DFT results

## NiCuIn2 (C2/m)
DFT-PBEsol results
DOS within ~0.4 eV of EF: 0.371 states/eV per atom

## Au5Ag6Sn3 (P3m1)
DFT-PBEsol results
DOS within ~0.4 eV of EF: 0.354 states/eV per atom

## Sn6C5Ge (P3m1), pressurized to 4 GPa
revTPSS results
DOS within ~0.4 eV of EF: 0.150 states/eV per atom

## W3O8 (Cmmm)
AM05 results
DOS within ~0.4 eV of EF: 0.312 states/eV per atom

## In2Al4N3Sb3 (P3m1), at 2 GPa
rVV10+SOC results
DOS within ~0.4 eV of EF: 0.288 states/eV per atom

## NaGe5 (P-42_1m), +2% axial strain along [110] at fixed cross-section
DFT-PBEsol results
DOS within ~0.4 eV of EF: 0.209 states/eV per atom
stress along the uniaxial loading direction (positive for tension): 2.553 GPa

## Mn3SnO (R-3m)
DFT-r2SCAN results
DOS within ~0.4 eV of EF: 0.513 states/eV per atom
maximum local spin moment: 3.402 Bohr magnetons

## roaldite (Fe4N), FM ordering
DFT-PBEsol results
DOS within ~0.4 eV of EF: 1.024 states/eV per atom
degree of spin polarisation around EF: -45.54 %
maximum local spin moment: 2.929 Bohr magnetons
experiment: Fe4N (Pm-3m): ordered moment = 2.98 μB (for Fe, at the cube corner, the larger of two, by neutron diffraction)

## Au3Cu3Sn5Bi (P3m1), +0.8% biaxial strain in the (0001) plane
DFT-PBEsol results
DOS within ~0.4 eV of EF: 0.363 states/eV per atom
E_strained − E_unstrained: 1.182 meV/atom
mean in-plane stress (negative in compression): 1.260 GPa

## HfSi7C4Ge4 (P3m1)
LAK results
DOS within ~0.4 eV of EF: 0.263 states/eV per atom

## TaNb5C2N4 (C2/m), -1.6% equibiaxial strain in (010)
DFT-PBE results
DOS within ~0.4 eV of EF: 0.364 states/eV per atom
E_strained − E_unstrained: 10.39 meV/atom
mean in-plane stress (negative in compression): -9.477 GPa

## ZrTi7Si8 (Pmmm), under uniaxial strain of +2% in the [100] direction
DFT-r2SCAN results
DOS within ~0.4 eV of EF: 0.524 states/eV per atom